vivianite (Fe3(PO4)2·8H2O): calculated and measured properties

### Volume
| source | value | notes |
|---|---|---|
| measured | 8.38 Å³/atom | diffraction |
| r²SCAN+U+rVV10 | 8.06 Å³/atom | calculated |

### Density
| source | value | notes |
|---|---|---|
| measured | 2.68 g/cm³ | vivianite, measured specific gravity |
| measured | 2.7 g/cm³ | vivianite, specific gravity |
| measured | 2.64 g/cm³ | vivianite, single crystal |
| measured | 2.71 g/cm³ | vivianite, calculated from X-ray cell |
| r²SCAN+U+rVV10 | 2.79 g/cm³ | calculated |